Simulation summary

ordered CdTe0.8Se0.2 in P3m1, #156; G0W0 from r2SCAN (with r2SCAN's spin-orbit coupling added); calculated Eg^dir (G0W0+SOC): 1.10 eV; calculated ΔEg (direct minus fundamental, SOC-corrected G0W0): 0.00 eV
(20-1)-oriented WGeAs surface in C2/m, #12; the study of adsorption in HSE06+D4 (starting from r2SCAN's structures); HSE06-D4 Ead of H: -0.61 eV
Tb3Ni6Al2 in Im-3m, #229; DFT-r2SCAN; cell volume per atom: 15.9 Å^3/atom
Na3SmBr6 in R3, #146; r2SCAN+rVV10 (remark: 4f levels left out); calculated bandgap energy: 4.80 eV
dizirconium silicide in I4/mcm, #140, neutral zirconium vacancy; DFT-r2SCAN; energy to create a vacancy of the most electropositive constituent: 4.52 eV; change in net spin moment caused by a single vacancy: 2.22 μB
BaAl4Sb2O12 in I4/m, #87; DFT-HSE06; calculated minimum direct band gap: 5.57 eV; calculated band gap in the presence of spin-orbit coupling: 5.57 eV; density: 5.29 g/cm3; ΔE vs. competing phases: -11 meV/atom
Pb4(CO3)I6·H2O in P2_1/m, #11; r2SCAN+rVV10; density: 6.58 g/cm3; ΔE vs. competing phases: 23 meV/atom; cohesive energy: 3.65 eV/atom
LiGeTaO5 in P21/c; DFT-r2SCAN; cell volume per atom: 12.6 Å^3/atom; vs experiment: volume = 12.50 Å³/atom (173 K, diffraction)
(10-17)-oriented Sc4Te2Se surface in R-3m, #166; DFT-r2SCAN; surface energy: 0.36 J/m^2
Pb3Bi2Te6 in R-3m, #166; r2SCAN+rVV10; calculated bandgap energy: 0.84 eV
Zn3BeTe4 in I-42m, #121; r2SCAN+rVV10; bulk modulus B: 54 GPa
Na23Ba6Ag in Fm-3m; DFT-r2SCAN; magnetic moment per atom: 0.00 μ_B/atom
GeAs4Se7 in P-3m1; an optimally tuned hybrid with spin-orbit coupling; calculated bandgap energy: 0.45 eV
Ag2MgGeS4 in I-4, #82; r2SCAN+rVV10; cell volume per atom: 22.1 Å^3/atom
Sc2CuSe in Cmcm, (010) surface; DFT-r2SCAN; surface energy: 0.37 J/m^2
Cs2NaRhF6 in Fm-3m; DFT-HSE06; calculated bandgap energy: 4.43 eV